NbWAl (Imma) was studied in OFR2, where its average volume per atom equals 16.3 Å3/atom.

the Mo-Pt-Au compound MoPt2Au2 (P-3m1, no. 164) (+2% uniaxial strain along [1-100]) was studied in EAM (force field), where its average volume per atom equals 16.1 Å3/atom.

Within PBEsol, SrIrZn2 (R3m) is found to have an average volume per atom of 21.6 Å3/atom.

ordered Cd0.25Zn0.75S (Amm2, no. 38) (-1.6% biaxial strain in the (001) plane) was studied in MS1, where its average volume per atom equals 21.0 Å3/atom.

the Hf-Nb-Zn compound HfNbZn6 (P4/mmm, no. 123) was studied in GAM, where its average volume per atom equals 16.2 Å3/atom.

Nb3TiC4 (Cmmm) was studied in PBEsol, where its average volume per atom equals 10.8 Å3/atom.

Al2InB2N5 (Imm2, no. 44) (-3% uniaxial strain along [001]) was studied in MACE-MPA-0+D3(BJ) (machine-learned potential), where its average volume per atom equals 9.1 Å3/atom.

Within r2SCAN, C14 WBe2 (P6_3/mmc, no. 194) is found to have an average volume per atom of 10.4 Å3/atom.

ZnO (P42/mnm) (+1.6% uniaxial strain along [001]) was studied in PBEsol, where its average volume per atom equals 12.3 Å3/atom. As measured, unstrained ZnO (P63mc) has a volume of 11.90 Å³/atom (293 K, diffraction).

barium calcium phosphide (BaCa2P2) (P-3m1, no. 164) was studied in rev-vdW-DF2, where its average volume per atom equals 30.9 Å3/atom.

Au2KPSe4 (I222, no. 23) (at 1.5 GPa) was studied in HSE06, where its average volume per atom equals 27.1 Å3/atom.

Within PBEsol, Mg2ZnCdO4 (I-4) is found to have an average volume per atom of 12.8 Å3/atom.

GeSi4C4Sn (I-4) (+0.75% uniaxial strain along [001]) was studied in PBEsol, where its average volume per atom equals 13.1 Å3/atom.

Within HSE06, Ca2SrSSe2 (Immm, no. 71) (-1.2% biaxial strain in the (001) plane) is found to have an average volume per atom of 26.2 Å3/atom.

ordered AlP0.5As0.25Sb0.25 (R3m, no. 160) (+3% biaxial strain in the (0001) plane) was studied in GFN1-xTB (tight binding), where its average volume per atom equals 23.2 Å3/atom.

Within AM05, RhCd2 (P4/mmm) is found to have an average volume per atom of 20.3 Å3/atom.

Within PBEsol, silver cadmium tin telluride (Ag2CdSnTe4) (I-42m, no. 121) is found to have an average volume per atom of 32.8 Å3/atom.

Within PBEsol+D3(BJ), In2AlBN4 (I-4) is found to have an average volume per atom of 11.1 Å3/atom.

Within LDA, ordered KSe0.5S0.5 (P6_3mc, no. 186) (+4.5% biaxial strain in the (0001) plane) is found to have an average volume per atom of 30.1 Å3/atom.

V2CN (P3m1, no. 156) was studied in PBEsol, where its average volume per atom equals 8.6 Å3/atom.

the Y-Sc-Hf-Ag compound YScHf2Ag2 (P-1, no. 2) was studied in r2SCAN, where its average volume per atom equals 22.0 Å3/atom.

Within SevenNet-0 (machine-learned potential), ordered VCoSi0.25Ge0.75 (P-43m, no. 215) (at 4 GPa) is found to have an average volume per atom of 13.6 Å3/atom.

Within HSE06, CaIr3B (Pm-3m) is found to have an average volume per atom of 14.4 Å3/atom.

calcium gold phosphide (Ca2AuP) (R3m, no. 160) was studied in PBEsol, where its average volume per atom equals 25.9 Å3/atom.

Within r2SCAN, V5Mo3 (Pmm2) is found to have an average volume per atom of 14.1 Å3/atom.

Within r2SCAN, lutetium rhodium boride (LuRh3B2) (P6/mmm, no. 191) is found to have an average volume per atom of 12.9 Å3/atom.

barium magnesium oxide (BaMgO2) (P3_121, no. 152) was studied in HSE06, where its average volume per atom equals 16.9 Å3/atom.

Within WC, barium zinc oxide (BaZn2O3) (Immm, no. 71) is found to have an average volume per atom of 13.1 Å3/atom.

Within SG4, α-WP2 is found to have an average volume per atom of 14.3 Å3/atom. Experimentally, it has a volume of 14.60 Å³/atom (diffraction).

bismuth gallium oxide (Bi3GaO) (Pm-3m, no. 221) was studied in MACE-MPA-0 (machine-learned potential), where its average volume per atom equals 25.7 Å3/atom.

rubidium lanthanum iodide (Rb3LaI6) (C2/m, no. 12) was studied in optB88-vdW, where its average volume per atom equals 51.8 Å3/atom.

Within r2SCAN+D3(BJ), B1 InN is found to have an average volume per atom of 12.5 Å3/atom. Experimentally, InN (P63mc) has a volume of 15.39 Å³/atom (diffraction).